Simulation summary

formula & symmetry & system & measured & functional & remark & result \\
\hline
Ag2Au3In5 & Pm & - & - & DFT (r2SCAN) & - & volume 21.7 Å³/atom \\
Li₄MgHg₂Ge & R3m & (11-20) surface, 11.4 Å thick layer & - & DFT-PBEsol & - & surface energy 0.71 J/m2 \\
Na₄IrO₄ & I4/m & (001) surface, 7.1 Å thick layer & - & DFT (r2SCAN) & doubtful: it includes the strain energy of another functional's geometry & surface energy 0.32 J/m2 \\
Ca₈SCl₁₅ & Cm & intermediate defect pair & - & DFT (LDA) & doubtful: it includes the strain energy of another functional's geometry & interaction energy of the pair (negative for attraction) -3.427 eV \\
Be5O4S & R3m & neutral O vacancy (site 3 of 4), 40-atom cell & - & DFT (LDA) & - & calculated widest gap near the Fermi level 0.654 eV; calculated gap between filled and empty levels 0.654 eV \\
GaInAsBi & R3m & (11-20) surface, 6.7 Å thick layer & - & DFT-PBE & - & mean distance to the nearest neighbour 2.606 Å; distance between the film's outermost nuclei 5.110 Å; shortest distance between two atoms 2.453 Å \\
orthorhombic GeS & Pnma & sheet, 1 layer & GeS (Pnma): electron affinity = 4.11 eV (photoemission ionisation energy minus band gap) & HSE06@PBE & - & electron affinity 3.03 eV \\
CaNi2As2 & I4/mmm & (100) surface, 6.2 Å film & - & DFT (LDA) & - & density of states within about 0.2 eV of the Fermi level 0.515 states/eV per atom \\